Sc3In3GaN7 (No. 160), (0001) plane strained biaxially by +1%, remaining dimensions unchanged | DFT-r2SCAN | energy relative to the unstrained cell 3.661 meV/atom | mean in-plane stress, positive in tension 4.921 GPa
Zr2C (No. 164) | r2SCAN-L (remark: doubtful) | mean Fermi velocity 3.004 10⁵ m/s
InVO4 (Cmcm) | PET-OMat-S (machine-learned potential) (remark: without LO-TO splitting) | top optical phonon 897 cm-1; vs experiment: highest zone-centre phonon = 918 cm⁻¹ (Raman)
Mo2PtCu (No. 25) | RPA@r2SCAN | energy of formation -0.1 eV/atom
BiSbSe3 (No. 160), P = 3 GPa | PET-OMat-S+D3(BJ) (machine-learned potential) (remark: without LO-TO splitting) | top optical phonon 209 cm-1
Ti2Ru3AgAl2 (P4/mmm) | r2SCAN+SOC | density of states within about 0.2 eV of the Fermi level 0.223 states/eV per atom
SrInSnH (No. 156) | MACE-MPA-0 (machine-learned potential) | bulk modulus 37 GPa
merenskyite (PdTe2), -1.5% [0001] uniaxial strain | DFT-HSE06 | density of states within about 0.2 eV of the Fermi level 0.389 states/eV per atom | mean Fermi velocity 7.086 10⁵ m/s | energy relative to the unstrained cell 0.925 meV/atom | uniaxial stress, positive in tension -0.888 GPa
VCr3 (No. 71) | MACE-MPA-0 (machine-learned potential) | bulk modulus 233 GPa
Nb4Ta4SiGe3 (No. 38) | DFT-r2SCAN | energy of formation -0.4 eV/atom
BaPO3 (No. 160) | DFT-PBEsol (remark: doubtful) | hole mass (harmonic mean over directions) 5.787 m_e
HfTi2Au (No. 123), at the lattice parameters of HfZr2Au | DFT-HSE06 | density of states within about 0.2 eV of the Fermi level 0.494 states/eV per atom | mean Fermi velocity 2.751 10⁵ m/s
RbBiSeTe (No. 160), at the lattice parameters of RbBiSTe | DD-RSH-CAM | calculated smallest direct gap 2.089 eV
TiNi3Li2 (P4/mmm), on the lattice of TiNi3Zn2 | r2SCAN+SOC | calculated band gap 0.0 eV
RhAu2Zn3 (No. 123) | DFT-PBEsol | phonon-limited resistivity at 300 K 8 μΩ cm
CsLi2F3 (No. 139) | G0W0+BSE | binding energy of the lowest direct exciton 1.519 eV | energy of the lowest bright exciton 10.22 eV | refractive index at 589 nm with excitons 1.536
Ti6Al2N (No. 225) | MS-PBEl | energy of formation -0.6 eV/atom
Mo3B4 (No. 71) | PET-OMAD-S (machine-learned potential) | volume 9 Å³/atom
Ga2S2Te (I41md), -1.5% uniaxial strain along [100] | DFT-PBEsol | volume 25 Å³/atom
BaSrCu2Sb2 (No. 44) | DFT-HSE06 (remark: doubtful) | calculated band gap 0.5 eV
Cs3TlCl4 (I4/mmm) | r2SCAN+D3(BJ)-ATM | mean electronic relative permittivity 2.681 | long-wavelength refractive index (mean over directions) 1.637 | birefringence (extraordinary less ordinary index) -0.001
BiSbO4 (No. 8) | DFT-r2SCAN | hole mass (harmonic mean over directions) 1.238 m_e
calcite CaCO3 (R-3c), at 7.5 GPa | DFT-HSE06 | calculated smallest direct gap 7.345 eV
NaBrF2 (No. 194), P = 4 GPa | evGW0@PBEsol | calculated band gap 5.1 eV